GaAlSeS (P3m1), -3% biaxial strain in the (0001) plane by r2SCAN+rVV10 → cell volume per atom 22.3 Å³/atom
Hg$_2$Cd$_3$S$_4$Se (R3m) by DFT (LDA) → cell volume per atom 25.2 Å³/atom
HfTi$_5$N$_6$ (P4/mmm) by r2SCAN+SOC → cell volume per atom 9.9 Å³/atom
LaRhIn$_5$ (P4/mmm) by DFT-HSE06 → cell volume per atom 24.1 Å³/atom
Sc$_2$AlN$_3$ (I4/mmm), uniaxial [001] strain of +0.75% by DFT-r2SCAN → cell volume per atom 10.6 Å³/atom
LiTaOsGe (F$\bar{4}$3m) by PET-OMat-S (machine-learned potential) → cell volume per atom 14.6 Å³/atom
Co$_2$NiIn$_3$ (C2/m) by HISS+SOC → cell volume per atom 16.5 Å³/atom
La$_2$Mn$_2$O$_3$Te$_2$ (Immm) by DFT-r2SCAN → cell volume per atom 20.1 Å³/atom
Cd4HgSSe4 (R3m), -0.8% biaxial strain in the (0001) plane by DFT-PBEsol → cell volume per atom 27.3 Å³/atom
La$_2$CuLiSi$_2$ (Amm2) by DFT-r2SCAN → cell volume per atom 22.3 Å³/atom
IrIn$_6$ (P4/mmm) by MACE-MPA-0 (machine-learned potential) → cell volume per atom 24.8 Å³/atom
CaCd$_4$Se$_4$Te (Cm) by SevenNet-l3i5 (machine-learned potential) → cell volume per atom 25.5 Å³/atom
Mg6SiO8 (Fm-3m) by DFT-PBEsol → cell volume per atom 9.6 Å³/atom
LiCuS (P$\bar{6}$m2) by DFT (LDA) → cell volume per atom 14.7 Å³/atom
SrRuO$_3$ (Imma) by DFT-PBEsol → cell volume per atom 11.9 Å³/atom; vs measured: SrRuO3 (Pnma): volume 12.08 Å³/atom (diffraction)
Ag$_2$CuSbSe$_4$ (I$\bar{4}$2m) by DFT-HSE06 → cell volume per atom 26.2 Å³/atom